Computed values

At the r²SCAN level, the (111) facet of NaErF4 (sodium erbium fluoride) (No. 141) shows a surface energy γ of 0.59 J/m².
At the PBEsol ΔSCF, scaled to measurement level, Ba2SiS4 (P21/m) shows an estimated position of the lowest-energy 4f–5d absorption of trivalent cerium of 3.31 eV.
According to r²SCAN, the (102) facet of Pd5InP (No. 123) has a work function of 4.44 eV.
At the r2SCAN+rVV10 level, anti-Ruddlesden–Popper Ca4Bi2O shows a bulk modulus K of 51 GPa.
At the r²SCAN level, the (211) facet of Nb7Ga24Sb (No. 123) (remark: perhaps lowered by a distortion) shows a surface energy γ of 0.95 J/m².
At the r²SCAN level, MnFe3Ga2 (No. 15) shows a net magnetic moment μ of 1.66 Bohr magnetons per atom.
According to r2SCANh, Ag8GaAl7O16 (No. 1) has an enthalpy of formation of -2.03 eV/atom.
According to r2SCAN+rVV10, orthorhombic barium orthosilicate has a V/N of 15.7 Å³ per atom. In the lab, Ba2SiO4 (Pnma) shows a volume of 15.84 Å³/atom (diffraction).
At the r2SCAN+rVV10 level, columbite-type cadmium metavanadate shows a V/N of 10.9 Å³ per atom. In the lab, CdV2O6 (C2/m) shows a volume of 12.01 Å³/atom (diffraction).
According to HSE, Ga5P3Te3 (Pmm2) has a net magnetic moment μ of 0.00 Bohr magnetons per atom.
According to r2SCAN+rVV10, the (110) surface of Si2H2S3 (P-421c) has a surface energy γ of 0.14 J/m².
At the r²SCAN level, ZnIn2GeN4 (Pc) (remark: no self-trapped carrier was found) shows a self-trapping energy EST of a hole of 0.00 eV.
According to r²SCAN, Ca2Pt3O8 (No. 166) has a r2SCAN high-frequency relative permittivity of 5.20.
According to r2SCAN+rVV10, the (210) surface of HfZr2O (Pnna) has a work function of 3.82 eV.
At the r2SCAN+rVV10 level, the (331) surface of PaB12 (Fm-3m) shows a surface energy γ of 3.57 J/m².
At the r²SCAN level, the (10-10) facet of Ho6NiBi2 (No. 189) shows a surface energy γ of 0.91 J/m².